Simulation summary

Compound	Space group	Theory	Calculated band gap [eV]	measured
GaGeO3	P-31m	DD-RSH-CAM with spin-orbit coupling	5.5	-
SrCu2GeS4	P3_221	HSE06	2.5	SrCu2GeS4 (trigonal): band gap 2.8 eV
lithium chromium titanate (LiCrTiO4)	Imma	HSE06	3.5	-
thorium tetraboride (ThB4)	P4/mbm	r2SCAN	0.0	-
BaGa2Se4	Cccm	HSE06	2.9	-
ZrTiS4 (zirconium titanium sulfide)	P-3m1	HSE06+D3	0.8	-
potassium tetratitanate (K2Ti4O9)	C2/m	DD-r2SCANH	5.8	band gap 3.54 eV (optical absorption edge)
Ba12Sr4Ti15SnO48	R3m	r2SCANh	3.6	-
MgSb2O6	P42/mnm	HSE06	3.3	band gap 4.05 eV (powder, UV-vis diffuse reflectance)
Ag8MnAs7Se16	P-1	r2SCANh	0.0	-
Be2GeSiN4	Pc	HSE06	6.0	-
Gd7MnSc8O16 (gadolinium manganese scandium oxide)	R-3m	HSE06	0.0	-